DFT results

| Crystal | Space group | Case | Functional | Remark | Calculated energy band gap [eV] | measured |
|---|---|---|---|---|---|---|
| ordered Ga0.5Al0.5As0.5Sb0.5 (11-20) | P3m1 | film 6.3 angstroms in thickness | HSE | - | 1.10 | - |
| ordered Sn0.5Ge0.5 (110) | F-43m | H-terminated 11.0 Å slab | RPBE | - | 0.46 | - |
| Si2CGe (11-20) | R3m | film 6.8 angstroms in thickness | GGA-PBE | - | 0.00 | - |
| Zr2Ir (101) | I4/mcm | film 10.6 angstroms in thickness | GGA-PBEsol | - | 0.00 | bulk Zr2Ir (I4/mcm): band gap 0 eV (a metal, no gap) |
| PbSnSe2Te | R3m | freestanding sheet, 2-layer | r²SCAN+rVV10 | - | 0.00 | - |
| AgTiGe | P-62m | - | GGA-PBE | - | 0.00 | - |
| CaCd2As2 (11-20) | P-3m1 | film 6.7 angstroms in thickness | PBE0@PBE | - | 1.34 | - |
| orthorhombic FeSe2 (010) | - | film 17.4 angstroms in thickness | r²SCAN | doubtful | 0.18 | bulk FeSe2 (orthorhombic, Pnnm): band gap 1.0 eV |
| chalcopyrite CuGaS2 | - | - | rVV10 | - | 0.47 | band gap 2.43 eV (chalcopyrite, direct) |
| Pt2AgCu3 (010) | Amm2 | film 5.5 angstroms in thickness | r²SCAN | - | 0.00 | - |
| LiVO2 (11-20) | R-3m | film 6.9 angstroms in thickness | GGA-PBEsol | - | 0.00 | - |
| InS | P63/mmc | freestanding sheet, 1 ML | PBE+D3(BJ) | - | 1.86 | bulk InS (Pnnm): band gap 1.9 eV (single crystal, 300 K, optical measurements) |
| ThOSe | P4/nmm | - | r²SCAN | - | 1.23 | band gap 1.65 eV (single crystal, single-crystal optical absorption) |
| ordered ZnSn0.5Ge0.5P2 | I-4 | - | HSE06@PBE | - | 1.83 | - |
| ordered Mg0.5Zn0.5O (11-20) | R3m | film 8.0 angstroms in thickness | LDA | - | 1.85 | Mg0.5Zn0.5O (alloy): band gap 4.5 eV (film, metastable solid solution) |
| SnPtS4 | P2/m | freestanding sheet, 3-layer | LDA | - | 0.97 | - |
| ScIn2GaO6 | R3 | - | GGA-PBEsol | - | 2.58 | - |
| MoSTe | P63mc | - | PBE+D3(BJ) | - | 0.37 | - |
| LiMg2Ga (110) | Fm-3m | film 9.2 angstroms in thickness | r²SCAN | - | 0.00 | - |
| Bi2Sb2Se3Te3 | Cm | - | PBE+D3(BJ) | - | 0.23 | - |
| ordered Sn0.5Si0.25Ge0.25O2 | Immm | - | HSE | - | 3.43 | - |
| ordered Zr0.5Ti0.5C (110) | P4/mmm | film 4.5 angstroms in thickness | GGA-PBE | - | 0.00 | - |
| YSc2N3 | Immm | - | HSE03 | - | 0.72 | - |
| ordered Hf0.5Zr0.5O2 (010) | Pc | film 15.1 angstroms in thickness | HSE06@PBE | - | 5.29 | - |